Computed values

- LaYIr2Al [Imm2]: r2SCAN calculated band gap 0.00 eV
- YAuTe2 [Cm]: r²SCAN+rVV10 mean Bader charge (Y) 1.83 e, mean Bader charge (Au) -0.60 e, mean Bader charge (Te) -0.61 e
- Hf8Rh3Ag [P4/mmm]: r2SCAN electrons outside the atoms per formula unit 0.47
- Hf2TiInB [P4/mmm]: r2SCAN quadrupole coupling size (Ti) 75.9 MHz, highest NQR line (Ti) 16.3 MHz, field gradient Vzz (In) -2.53 ×10²¹ V/m², field gradient's asymmetry (In) 0.00, quadrupole coupling size (In) 47.2 MHz, highest NQR line (In) 7.87 MHz
- Sc2Ag4In [R-3m]: r2SCAN reflectance (450 nm) 47 %, reflectance (550 nm) 50 %, reflectance (633 nm) 50 %, reflectance (650 nm) 50 %
- Nb3Ru4Zn [P4/mmm]: r2SCAN mean Bader basin volume (Nb) 12.8 Å³, mean Bader basin volume (Ru) 17.8 Å³, mean Bader basin volume (Zn) 11.5 Å³
- CuAu5Si [P4/mmm]: r2SCAN colour CIELAB (L*) 88, colour CIELAB (a*) 1, colour CIELAB (b*) 15, colour CIELAB (C*) 15
- ZrW2O8 [C2/m]: r²SCAN+rVV10 shifted to the HSE06 gap refractive index at 589 nm (at 40° from c) 2.04, refractive index at 589 nm (along b) 2.11, refractive index at 589 nm (at 46° from a) 2.14
- La(SO4)Cl [P21/c]: r2SCAN distance to the next valence band 0.00 eV
- Rb3CoRh2S6 [C2/m]: r2SCAN mean Bader basin volume (Rb) 24.3 Å³, mean Bader basin volume (Co) 10.1 Å³, mean Bader basin volume (Rh) 15.0 Å³, mean Bader basin volume (S) 22.2 Å³
- Ni6PdO8 [Fm-3m]: r²SCAN+U bulk modulus 180 GPa
- Ag2PbSiF8 [P2/m]: r²SCAN shifted to the HSE06 gap onset of direct absorption at 1 per μm 4.38 eV, calculated onset above band gap 0.59 eV, onset of direct absorption at 10 per μm 6.30 eV, direct absorption at 589 nm 0.00 per μm, efficiency of an ideal solar cell 0.5 μm thick by direct absorption 0.0 %
- Ti5TaOs4 [P4/mmm]: r2SCAN absorption of a small sphere in water (400 to 700 nm) 6.2 μm²/μm³, absorption of a small sphere in water (700 to 1350 nm) 3.8 μm²/μm³
- ScMg4Rh5 [P4/mmm]: r2SCAN mean Bader charge (Sc) 1.55 e, mean Bader charge (Mg) 1.58 e, mean Bader charge (Rh) -1.58 e
- Pd9ZnIn2 [P4/mmm]: r2SCAN electrons per atom (filled shells, Pd 4d) 9.4, band centre from the Fermi level (filled shells, Pd 4d) -2.54 eV, electrons per atom (filled shells, Zn 3d) 10, band centre from the Fermi level (filled shells, Zn 3d) -6.92 eV, electrons per atom (filled shells, In 5s) 1.1, band centre from the Fermi level (filled shells, In 5s) -6.06 eV
- Ba7SbS5 [Cmcm]: HSE06 calculated band gap 0.00 eV
- Ir5ZnGa4 [P4/mmm]: r2SCAN electrons per atom (filled shells, Ga 4p) 2.2, band centre from the Fermi level (filled shells, Ga 4p) -5.45 eV
- CsAuF6 [R-3]: r²SCAN + SOC valence spin splitting 0.00 meV, valence spin splitting coefficient α 0.00 eV Å, conduction spin splitting 0.00 meV, conduction spin splitting coefficient α 0.00 eV Å
- ZrRuGa5 [P4/mmm]: r2SCAN wavelength (dip in reflectance) 520 nm, reflectance (dip in reflectance) 44 %
- Ba2Au6Ga [P-3m1]: r2SCAN mean Bader charge (Ba) 1.35 e, mean Bader charge (Au) -0.54 e, mean Bader charge (Ga) 0.52 e
- Hf5TaRh4 [P4/mmm]: r2SCAN mean Bader basin volume (Hf) 14.0 Å³, mean Bader basin volume (Ta) 22.4 Å³, mean Bader basin volume (Rh) 21.2 Å³
- Mn3Fe2Sb(PO4)6 [P1]: r²SCAN+U energy of formation -2.21 eV per atom
- Eu2SnS4 [Pbam]: r²SCAN+rVV10 volume 23.9 Å³ per atom [experiment: Eu2SnS4 (Pnma): volume = 26.41 Å³/atom (diffraction)]
- Ir2Si3 [P63/mmc]: r2SCAN nearest neighbours (Ir–Si) 2.39 Å